First-principles data

When Hf5Te4 (I4/m, tetragonal) is calculated with MS-PBEl, the DOS near E_F (about ±0.4 eV) is 0.564 states/eV per atom.

When an Ir-on-Pt substitution (Ir_Pt) (12-fold site) in InPt5Ge (P4/mmm, tetragonal) (sublattice concentration 1/20) is calculated with optB88-vdW, the DOS near E_F (about ±0.4 eV) is 0.550 states/eV per atom.

We ran r2SCAN+SOC on a Cd-on-Mg substitution (Cd_Mg) (14-fold site) in YMg3Ca2 (P4/mmm, tetragonal) (sublattice concentration 1/12) and found that its DOS near E_F (about ±0.4 eV) is 0.837 states/eV per atom.

We ran GGA-PBEsol on Ca3Ag2Zn (P4/mmm) and found that its DOS near E_F (about ±0.4 eV) is 0.682 states/eV per atom.

When Hf3Sc3Ru4Ga2 (I4/mmm) is calculated with r2SCAN meta-GGA, the density is 9.779 g/cm3, the avg. NN distance r_NN is 2.779 Å, the a is 4.612 Å, the c-axis length is 19.39 Å, the average bond length from Sc to its 14 closest atoms is 3.002 Å and the average bond length from Hf to its 14 closest atoms is 3.003 Å.

We ran r2SCAN meta-GGA on Cd3MgTe4 (Amm2, orthorhombic) and found that its a is 4.626 Å, its b-axis lattice constant is 9.243 Å and its c-axis length is 13.05 Å.

We ran r2SCAN+rVV10 on a Li-on-vanadium substitution (Li_V) in wolframite-type VInO4 (P2/c, monoclinic) (sublattice concentration 1/4) and found that its cell spin magnetic moment is 4 μ_B and its largest local spin magnetic moment μ_spin is 0.601 μ_B.

We ran r2SCAN meta-GGA on C substituting for S in TiS (P-6m2) (1 in 27) and found that its DOS near E_F (about ±0.4 eV) is 0.401 states/eV per atom.

We ran r2SCAN meta-GGA on a Nb-on-Hf substitution (Nb_Hf) (site 1 of 3) in ZnRh4Hf5 (P4/mmm, tetragonal) (sublattice concentration 1/20) and found that its a is 3.322 Å, its c-axis length is 15.62 Å, its average bond length at the dopant site (14 nearest neighbors) is 3.010 Å and its volume change per atom is -0.364 %.

When an Au-on-Zn substitution (Au_Zn) (site 2 of 2) in ZnRh3 (R-3m, rhombohedral) (sublattice concentration 1/9) is calculated with DFT-LDA (remark: doubtful: it includes the strain energy of another functional's geometry), the substitutional energy is 1.60 eV.

We ran GGA-PBEsol on PtSr3 (R-3c, rhombohedral) and found that its volume per atom is 40.7 Å^3/atom.

When WMo4S4Se6 (Cm) is calculated with rVV10, the lowest Γ-point phonon frequency excluding acoustic modes (imaginary reported as negative) is 50.06 1/cm.

When a Pb-on-Li substitution (Pb_Li) in RhLiNa2H6 (Fm-3m, cubic) (sublattice concentration 1/4) is calculated with HSE06 hybrid DFT (remark: doubtful: it includes the strain energy of another functional's geometry), the substitutional energy is 3.71 eV.

We ran HSE06 hybrid DFT on RhLa6Te2 (P-62m, hexagonal) and found that its DOS near E_F (about ±0.4 eV) is 0.755 states/eV per atom.

We ran r2SCAN meta-GGA on InPd4Y5(110) surface (P4/mmm, tetragonal) (9.9 Å slab) and found that its avg. NN distance r_NN is 2.900 Å, its z_max − z_min of the slab's atomic positions is 7.679 Å and its closest atom–atom distance is 2.788 Å.

We ran SCAN+rVV10 on a neutral Ta-site vacancy (V_Ta) in Al5CoTa (P4/mmm, tetragonal) (vs. pure elements, 28 atoms/cell) (remark: doubtful: it includes the strain energy of another functional's geometry) and found that its defect formation energy is 0.18 eV.

We ran SevenNet-0+D3(BJ) (machine-learned potential) on Li2S (Pnma, orthorhombic) and found that its volume per atom is 13.3 Å^3/atom. Experimentally, Li2S (Fm-3m) has a volume of 15.62 Å³/atom (diffraction).

When Pt2CaSrSiGe5 (Amm2, orthorhombic) is calculated with MACE-MPA-0 (machine-learned potential), the isotropic aggregate V_S is 1.918 km s⁻¹ and the elastic-constant Debye temperature T_D is 234.8 K.

When In3As2Sb (Cmc21, orthorhombic) is calculated with MACE-MPA-0 (machine-learned potential), the volume per atom is 31.7 Å^3/atom.

When a neutral Hg vacancy in Cu2HgSnS2Se2 (C2) (32-atom cell, from the pure elements) is calculated with r2SCAN meta-GGA, the defect formation energy is 1.06 eV.

When ZnIr4Nb3(110) surface (P4/mmm, tetragonal) (6.1 Å slab) is calculated with r2SCAN meta-GGA, the surface energy γ is 2.64 J/m2.

We ran r2SCAN meta-GGA on neutral antisite Hg on the Mg sublattice (Hg_Mg) in Hg3MgSe2Te2 (Cmm2, orthorhombic) (vs. pure elements, 32 atoms/cell) and found that its defect formation energy is 2.02 eV.

When Pd2WNbSi2(010) surface (P21/m, monoclinic) (3.7 Å slab) is calculated with GGA-PBEsol, the surface energy γ is 2.25 J/m2.

We ran rSCAN on VY2AsO8(100) surface (I-4m2, tetragonal) (7.1 Å slab) and found that its ionization energy is 7.77 eV.

We ran HSE06+D3 on an ultrathin sheet of TaTe4I (P-1, triclinic) (1L) and found that its ionization energy is 5.47 eV.

When Ge substituting for B in LiBC4N4 (P-43m) (1 in 4) is calculated with PET-OMat-S (machine-learned potential), the substitutional energy is 3.25 eV.

We ran vdW-DF2 on neutral antisite Cu on the Rh sublattice (Cu_Rh) (site 1 of 3) in Al8Cu2Ni3Rh3 (P4/mmm, tetragonal) (vs. pure elements, 32 atoms/cell) (remark: doubtful: it includes the strain energy of another functional's geometry) and found that its defect formation energy is 1.33 eV.

We ran DFT-LDA on GaZnIr2(110) surface (P4/mmm, tetragonal) (12.7 Å slab) and found that its theoretical band gap is 0.00 eV.

We ran rVV10 on Cl substituting for S (next to 2 Ta and 1 V) in Ta2MoVS8 (Pmm2) (6.25% Cl) and found that its DOS near E_F (about ±0.4 eV) is 0.526 states/eV per atom, its spin polarization P close to the Fermi level is -1.90 %, its cell spin magnetic moment is 0.631 μ_B and its largest local spin magnetic moment μ_spin is 0.382 μ_B.

When Al6P2As3Sb (Pm, monoclinic) is calculated with optB86b-vdW, the theoretical largest eigenvalue gap in the neighborhood of the Fermi level is 0.728 eV and the theoretical energy gap between occupied and unoccupied states is 0.728 eV.

We ran GGA-PBEsol on PbFe (P6/mmm, hexagonal) and found that its net magnetic moment μ is 1.12 Bohr magnetons per atom.

When Hg3SnSe4(100) surface (I-42m, tetragonal) (6.3 Å slab) is calculated with HSE06 hybrid DFT (remark: doubtful: it includes the strain energy of another functional's geometry), the surface energy γ is 0.15 J/m2.